Simulation summary

Co2NiAgAl4 in Pmmm, orthorhombic
functional: DFT-PBEsol
formation enthalpy: -0.5 eV atom⁻¹

HfZr3CN3 in Amm2
functional: DFT-PBE
remark: doubtful
formation enthalpy: -1.6 eV atom⁻¹

Li3In2 in R-3m, rhombohedral
functional: DFT-r2SCAN
formation enthalpy: -0.4 eV atom⁻¹
experiment: formation enthalpy = -130.5 kJ/mol (298 K, solution calorimetry in liquid tin)

CuAg3SO in R3m, rhombohedral
functional: DFT-r2SCAN
formation enthalpy: -0.2 eV atom⁻¹

3R-niobium(IV) sulfide
functional: DFT-r2SCAN
remark: doubtful: it includes the strain energy of another functional's geometry
formation enthalpy: -1.1 eV atom⁻¹
experiment: NbS2 (phase not stated): formation enthalpy = -1.23 eV/atom (298.15 K)

Ta5NbC2N4 in Imm2, orthorhombic
functional: DFT-PBEsol
remark: doubtful: it includes the strain energy of another functional's geometry
formation enthalpy: -1.2 eV atom⁻¹

TiPtSi in Pnma, orthorhombic
functional: r2SCAN+SOC
remark: doubtful: it includes the strain energy of another functional's geometry
formation enthalpy: -1.1 eV atom⁻¹

Mo2SbS2 in P2_1/m, monoclinic
functional: DFT-PBE
formation enthalpy: -0.6 eV atom⁻¹

ScInSi2O7 in C2
functional: DFT-PBEsol
remark: doubtful: it includes the strain energy of another functional's geometry
formation enthalpy: -2.7 eV atom⁻¹

orthorhombic NiGe in Pnma
functional: WC
formation enthalpy: -0.3 eV atom⁻¹

Mg3ZnS4 in P-43m, cubic
functional: DFT-r2SCAN
formation enthalpy: -1.5 eV atom⁻¹

ScNbN2Br2 in Pmm2, sheet, 1 layer
functional: PBE+D3(BJ)
formation enthalpy: -1.4 eV atom⁻¹

Sn4Se7S in R3m, rhombohedral
functional: DFT-r2SCAN
remark: doubtful: it includes the strain energy of another functional's geometry
formation enthalpy: -0.4 eV atom⁻¹

SnHgS2 in R3m, rhombohedral, two-dimensional crystal, 1 layer
functional: rev-vdW-DF2
formation enthalpy: -0.1 eV atom⁻¹

MgZnO2 in R-3m, rhombohedral
functional: DFT (LDA)
formation enthalpy: -2.4 eV atom⁻¹

Ga3Te2Se in Cm, monoclinic
functional: PBE+D3(BJ)
formation enthalpy: -0.4 eV atom⁻¹